DFT results

Formula	Space group	Case	observed	Method	Remark	Formation energy per atom [eV atom⁻¹]
cubic AgNi7	Fm-3m	-	-	BLYP	doubtful: it includes the strain energy of another functional's geometry	0.2
trigonal Ga5InN6	P31m	-	-	PET-MAD-S 1.6+D3(BJ) (machine-learned potential)	-	-0.6
trigonal CdO2Zn	P3m1	-	-	PBE	-	-1.2
trigonal Pb3SSeTe	P3m1	-	-	PET-MAD-S 1.6 (machine-learned potential)	-	-0.6
monoclinic InN3Sc2	C2/m	-	-	PBE	doubtful: it includes the strain energy of another functional's geometry	-1.1
InGaAlSbAs2	C2	-	-	PBEsol	-	-0.2
L12 FePd3	-	-	formation enthalpy = -63.99 kJ/mol, or -0.1658 eV/atom (high-temperature direct synthesis calorimetry)	MACE-MPA-0 (machine-learned potential)	-	-0.1
rhombohedral CoSb2Te4	R-3m	-	-	rev-vdW-DF2	-	0.0
YCl	R-3m	-	-	PBE+D3(BJ)	-	-1.6
monoclinic BrC2IY2	Cm	2D sheet, 1L nanosheet	-	PBE+D3(BJ)	-	-1.1
In2Al3P2As3	Cm	-	-	MACE-MPA-0 (machine-learned potential)	-	-0.4
trigonal Ba2O9Sn3Sr	P-3m1	-	-	PBE	doubtful: it includes the strain energy of another functional's geometry	-2.2
orthorhombic Sb2Se3	Pnma	2D sheet, 1L nanosheet	-	PBE+D3(BJ)	-	-0.1
GaAlP2	Pmn21	-	-	PBEsol	-	-0.5
stishovite (O2Si)	-	-	formation enthalpy = -874.4 kJ/mol (stishovite, 298 K)	SevenNet-l3i5+D3(BJ) (machine-learned potential)	-	-2.7
monoclinic GeN8Si4Zr	Pm	-	-	PBE	-	-0.8